{"compound": "tetragonal uranyl sulfate", "space_group": "P4_2/m", "system": "compare: structure", "method": "LDA", "V0 (LDA) [A^3/atom]": 13.84, "LDA formation energy [eV atom⁻¹]": -2.423, "observed": "UO2(SO4) (phase not stated): formation enthalpy -1888 kJ/mol (298 K); UO2(SO4) (P21/c): volume 15.08 Å³/atom (diffraction)"}